{"compound": "VPtPd2Si4", "space_group": "Pm, No. 6", "method": "PET-OMat-S (machine-learned potential)", "isotropic shear modulus μ (Hill approximation) [GPa]": 57.05, "polycrystalline Young's modulus (Hill) [GPa]": 151.9, "ν (Hill average)": 0.332, "longitudinal acoustic velocity (polycrystalline average) [km s⁻¹]": 5.313, "transverse acoustic velocity v_T in polycrystalline form [km s⁻¹]": 2.667, "Θ_D (elastic) [K]": 362.9}
{"compound": "ZrWN", "space_group": "Cm, No. 8", "system": "on the lattice of TiWN", "method": "DFT-LDA", "calculated band gap [eV]": 0.00}
{"compound": "VReS4", "space_group": "P-6m2, No. 187", "system": "+3% biaxial strain in the (0001) plane, other dimensions held", "method": "PBE+D3(BJ)", "density of states N(E) averaged over approximately E_F ± 0.2 eV [states/eV per atom]": 0.897, "strain energy [meV atom⁻¹]": 11.68, "mean biaxial stress (tension positive) [GPa]": 4.316}
{"compound": "AlAs", "system": "+3% uniaxial strain along [001]", "method": "PBE+D3(BJ)", "remark": "without LO-TO splitting", "highest optical phonon frequency at Γ [cm^-1]": 357, "expt.": "unstrained AlAs (zinc blende, F-43m): highest zone-centre phonon 363 cm⁻¹ (Raman)"}
{"compound": "Ta2NbWRu4", "space_group": "P4mm, No. 99", "method": "PET-MAD-S 1.6 (machine-learned potential)", "frequency of the lowest Γ-point optical mode (negative values denote imaginary frequencies) [cm^-1]": 26.63}
{"compound": "W2ZrC3", "space_group": "P-3m1, No. 164", "method": "DFT-LDA", "calculated band gap [eV]": 0.00}
{"compound": "Ge2Si", "space_group": "I4/mmm, No. 139", "method": "DFT (PBE)", "mass density [g/cm³]": 5.138, "mean nearest-neighbour distance [Å]": 2.725, "a-axis lattice constant [Å]": 3.255, "cell parameter along the c axis [Å]": 10.58, "minimum distance from Si to any other atom [Å]": 2.725}
{"compound": "NiAu", "space_group": "R-3m", "method": "AM05", "net magnetization [μB/atom]": 0.17}
{"compound": "body-centered tetragonal ZnO", "system": "+2% uniaxial strain along [001]", "method": "SevenNet-l3i5 (machine-learned potential)", "remark": "without LO-TO splitting", "highest optical phonon frequency at Γ [cm^-1]": 531, "expt.": "ZnO (P63mc): highest zone-centre phonon 552 cm⁻¹ (the silent B1 mode, at 10 K, by inelastic neutron scattering, on a single crystal)"}
{"compound": "BaTiO3", "space_group": "Amm2, No. 38", "method": "AM05+SOC", "calculated band gap [eV]": 2.09, "expt.": "BaTiO3 (P4mm): band gap 3.2 eV"}
{"compound": "alpha-Zr", "space_group": "P63/mmc", "system": "+1.5% biaxial strain in the (10-10) plane", "method": "PW91+SOC", "density of states N(E) averaged over approximately E_F ± 0.2 eV [states/eV per atom]": 1.076}
{"compound": "InGa3N4", "space_group": "Cm", "system": "+3% biaxial strain in the (100) plane, other dimensions held", "method": "PET-OMAD-S+D3(BJ) (machine-learned potential)", "strain energy [meV atom⁻¹]": 26.55, "mean biaxial stress (tension positive) [GPa]": 10.85}
{"compound": "HfZrO4", "space_group": "P-4m2, No. 115", "method": "SevenNet-l3i5+D3(BJ) (machine-learned potential)", "formation energy per atom [eV/atom]": -3.48}
{"compound": "vacancy-ordered double perovskite Cs2PdI6", "system": "+1% uniaxial strain along [110]", "method": "MACE-MPA-0 (machine-learned potential)", "V/N [Å^3/atom]": 44.7}
{"compound": "MgFe2O4", "space_group": "I41/amd, No. 141", "system": "+2.4% biaxial strain in the (100) plane, other dimensions held", "method": "DFT (PBEsol)", "net magnetization [μB/atom]": 0.01, "expt.": "unstrained MgFe2O4 (spinel, Fd-3m): saturation moment per atom 0.157 μB (extrapolated to 0 K)"}
{"compound": "Ga3NSb2", "space_group": "P3m1", "method": "DFT-LDA", "density of states N(E) averaged over approximately E_F ± 0.2 eV [states/eV per atom]": 0.245}
{"compound": "Mo", "space_group": "Fm-3m, No. 225", "method": "DFT (PBE)", "density of states N(E) averaged over approximately E_F ± 0.2 eV [states/eV per atom]": 1.197, "average electron speed at the Fermi level [10⁵ m/s]": 5.749}
{"compound": "LaGa2", "space_group": "P6/mmm, No. 191", "system": "on the lattice of LaCu2", "method": "MACE-MPA-0 (machine-learned potential)", "remark": "without LO-TO splitting", "highest optical phonon frequency at Γ [cm^-1]": 248}
{"compound": "Ge4ScBi3Te10", "space_group": "Pm, No. 6", "system": "+0.75% biaxial strain in the (001) plane", "method": "r2SCANh", "remark": "doubtful: the step to a band edge, which was taken from another method's bands, may not hold here", "calculated band gap [eV]": 1.07}
{"compound": "GeSc2SeTe3", "space_group": "Imm2, No. 44", "system": "-1.5% biaxial strain in the (100) plane", "method": "DFT (PBEsol)", "longest center-to-vertex distance in the Sc coordination polyhedron [Å]": 2.936, "ε_⊥ (normal to the (100) plane) [%]": 0.282}
{"compound": "TiReSe4", "space_group": "P21/m, No. 11", "method": "PBE+D3(BJ)", "density of states N(E) averaged over approximately E_F ± 0.4 eV [states/eV per atom]": 0.404}
{"compound": "LiCo2P2O8", "space_group": "C2, No. 5", "method": "PBE+U", "V/N [Å^3/atom]": 13.8}
{"compound": "AgCuAsS3", "space_group": "Cc, No. 9", "method": "DFT (PBE)", "formation energy per atom [eV/atom]": -0.10}
{"compound": "YAl7N8", "space_group": "P4/mmm", "system": "at 3 GPa", "method": "DFT (PBEsol)", "V/N [Å^3/atom]": 9.2}
{"compound": "Ga2AlAsSb2", "space_group": "P3m1, No. 156", "method": "SevenNet-l3i5 (machine-learned potential)", "single-crystal elastic constant C44 [GPa]": 18.79, "ν (Hill average)": 0.295, "H_V (empirical estimate) [GPa]": 3.032, "longitudinal acoustic velocity (polycrystalline average) [km s⁻¹]": 3.783, "transverse acoustic velocity v_T in polycrystalline form [km s⁻¹]": 2.041, "Θ_D (elastic) [K]": 223.8}
{"compound": "W2Mo2S3Se5", "space_group": "P3m1, No. 156", "system": "-0.8% biaxial strain in the (0001) plane", "method": "GFN1-xTB (tight binding)", "calculated smallest direct gap [eV]": 0.811}
{"compound": "LiBiTi2O6", "space_group": "R3, No. 146", "system": "+3% biaxial strain in the (0001) plane, other dimensions held", "method": "DFT (PBEsol)", "electron effective mass [m0]": 0.96}
{"compound": "TiWNi2", "space_group": "P4/mmm, No. 123", "method": "DFT (PBEsol)", "density of states N(E) averaged over approximately E_F ± 0.2 eV [states/eV per atom]": 0.946, "average electron speed at the Fermi level [10⁵ m/s]": 2.941, "DOS spin polarization near E_F [%]": 0.21}
{"compound": "Pr4FeHg", "space_group": "F-43m, No. 216", "method": "DFT (PBE)", "V/N [Å^3/atom]": 28.2}
{"compound": "TiTaSi2", "space_group": "P4/mmm", "method": "PET-OMat-S (machine-learned potential)", "formation energy per atom [eV/atom]": -0.28}
{"compound": "cubic perovskite RbPbCl3", "space_group": "Pm-3m", "method": "DFT (PBE)", "directionally averaged hole effective mass (harmonic mean) [m0]": 0.213}
{"compound": "PbSiCSn", "space_group": "P3m1, No. 156", "method": "rev-vdW-DF2", "density of states N(E) averaged over approximately E_F ± 0.4 eV [states/eV per atom]": 0.346}